When Se1 Sn2 Te2 (space group R-3m) is calculated with Ziman's formula (on r²SCAN's electron-phonon coupling, with PBEsol's spin-orbit correction), the temperature coefficient of the phonon-limited resistivity at 300 K (r2SCAN, with any spin-orbit correction) is 0.341 % per K.
We ran r2SCAN meta-GGA on ordered Ag2Te0.5Se2.5 (space group P1) and found that its K_0 is 28 GPa.
We ran r2SCAN meta-GGA on Ge1 O8 Zr3 (space group I-42m) and found that its highest principal lattice thermal conductivity (LTC) at 300 K from an r2SCAN phonon BTE calculation is 4.87 W/(m K).
When Al4 As1 Bi3 (space group P-43m) is calculated with r²SCAN+rVV10, the E_form is -0.09 eV/atom.
When a (111)-oriented surface of ordered W0.25Mo0.75 (space group Fm-3m) is calculated with r2SCAN meta-GGA, the surface energy σ is 3.33 J/m2.
We ran r²SCAN+rVV10 on Cs1 K1 Se3 (space group Cmc21) and found that its calculated E_g is 1.11 eV.
We ran r²SCAN, without spin-orbit coupling, over all directions on Ba1 La4 O15 Ti4 (space group P3c1) and found that its effective mass of electrons is 3.64 m0.
We ran r2SCAN meta-GGA on F8 Li2 Zn3 (space group C2/m) and found that its modulus of rigidity (G) is 22 GPa and its elastic modulus is 58 GPa.
When Cd1 Ga4 Mn1 Se8 (space group P-4) is calculated with r²SCAN+rVV10, the K_0 is 41 GPa.
When fluoborite (Mg3(BO3)F3) is calculated with r2SCAN meta-GGA, the atomic volume is 10.4 Å³/atom. Experimentally, Mg3(BO3)F3 (P63/m) has a volume of 10.41 Å³/atom (diffraction).
When Al5 Si1 (space group Cmmm) is calculated with linear response in r²SCAN, the λ_e-ph is 0.63.
We ran r2SCAN meta-GGA on Au1 S1 Zr3 (space group Cmcm) and found that its modulus of rigidity (G) is 45 GPa and its elastic modulus is 121 GPa.
When Ag1 Ba2 O4 Sc1 (space group P4/mmm) is calculated with r2SCAN meta-GGA, the aa component of the lattice thermal conductivity tensor at 300 K (BTE with r2SCAN force constants) is 3.80 W/(m K), the κ_ph(300 K) parallel to b from the Peierls–Boltzmann equation at the r²SCAN level is 3.80 W/(m K), the c-axis lattice thermal conductivity at 300 K from the Boltzmann transport equation with r2SCAN is 2.53 W/(m K), the phonon mean free path at which the normalized cumulative κ_L reaches 0.5 (BTE with r2SCAN, T = 300 K) is 10.9 nm, the direction-averaged phonon thermal conductivity of the isotopically pure crystal at 300 K from the Boltzmann transport equation with r2SCAN is 3.38 W/(m K) and the Γ_4ph/Γ_total of heat-carrying phonons at 300 K (r2SCAN, BTE) is 11.6 %.
We ran r2SCAN meta-GGA on a (101)-oriented surface of Ba3 O5 Si1 (space group I4/mcm) and found that its surface energy σ is 0.81 J/m2.
We ran HSE06+D3 on Bi10 Te3 (space group R-3m) and found that its calculated E_g is 0.00 eV.
When Se4 Ta1 Tl3 (space group I-43m) is calculated with r²SCAN+rVV10, the ρ is 7.55 g/cm3, the decomposition energy ΔE_d (compound minus competing phases) is -40 meV/atom and the E_coh is 3.95 eV/atom.
We ran r2SCAN meta-GGA on Chevrel-phase Mo3Se4 and found that its ρ is 6.46 g/cm3, its decomposition energy ΔE_d (compound minus competing phases) is 38 meV/atom, its E_coh is 4.46 eV/atom and its density of states at the Fermi level is 0.51 per eV per atom. In experiments on it, the density is 6.81 g/cm³ (rhombohedral Chevrel phase).
When a (001)-oriented surface of Mg1 Zn4 Zr3 (space group I4/mmm) is calculated with r2SCAN meta-GGA, the surface energy σ is 1.59 J/m2.
We ran DFT (PBEsol) on Ti5CuGa3 (space group P63/mcm) (wavelength: 555, thickness: 200) and found that its lowest plasma energy ħω_p over all polarisations is 2.03 eV, its second-largest principal plasma energy ħω_p as a fraction of the largest is 0.50, its R(555 nm) is 47 %, its negative of the ratio of the real to the imaginary part of the permittivity at 555 nm is 0.00, its CIE L* is 74 and its a* value is 1.
When BaAg2GeS4 (space group I222) is calculated with r²SCAN+rVV10, the K_0 is 48 GPa.
When Sc4SbTe3 (space group Cmmm) is calculated with r²SCAN+rVV10, the modulus of rigidity (G) is 37 GPa and the elastic modulus is 94 GPa.
When Ba8ZrTi7O24 (space group I4mm) is calculated with r²SCANh, of the electrons alone, at long wavelengths, the optical birefringence is 0.096 and the index of refraction is 2.240.
We ran r²SCAN+rVV10 on In2 Mo1 O6 (space group P42/mnm) and found that its K_0 is 195 GPa.
We ran isotropic Eliashberg theory in r²SCAN on Li2Cu7Ga3 (space group I4/mmm) and found that its superconducting transition temperature from isotropic Eliashberg theory is 0.1 K.
When Hf2 Zn1 (space group I4/mmm) is calculated with r²SCAN+rVV10, the hyperbolic window width ΔE is 0.00 eV, the C* is 2, the CIE L* is 77, the a* value is -1, the b* component in CIE L*a*b* color space is -2 and the lowest plasma energy ħω_p over all polarisations is 3.33 eV.
We ran r2SCAN meta-GGA on MoGeAs (space group C2/m) and found that its K_0 is 146 GPa.
When the (10-10) surface of Sc6TcBi2 (space group P-62m) is calculated with r2SCAN meta-GGA, the surface energy σ is 0.95 J/m2.
When ordered Sr0.5Ca0.5P (space group P-62m) is calculated with r2SCAN meta-GGA, the highest principal lattice thermal conductivity (LTC) at 300 K from an r2SCAN phonon BTE calculation is 5.54 W/(m K).
When O8 Si1 Sn6 (space group P63mc) is calculated with r²SCAN+rVV10, the ρ is 5.38 g/cm3, the decomposition energy ΔE_d (compound minus competing phases) is 56 meV/atom and the E_coh is 4.95 eV/atom.
We ran strained cells' stresses (r²SCAN+rVV10) on Pb2Bi2Te4Se (space group P-3m1) and found that its AMSET input longitudinal modulus is 63 GPa.
We ran r²SCAN+DMFT at 600 K with a fixed double counting on Mn1 Mo1 V4 (space group P4/mmm) (remark: with mostly assumed scattering) and found that its κ_el (DMFT, PM phase, T = 600 K) is 72.6 W/(m K).
We ran r²SCAN+rVV10 on O4 Sc1 Sr1 Y1 (space group Pnma) and found that its dn_avg/dP is 1.92 10⁻³ per GPa, its largest stress-optical coefficient is 1.64 per TPa, its max. AOFM for longitudinal acoustic waves is 0.61 10⁻¹⁵ s³/kg and its maximum Brillouin figure of merit n⁷p²/(ρv) is 26.3 10⁻⁹ m² s/kg.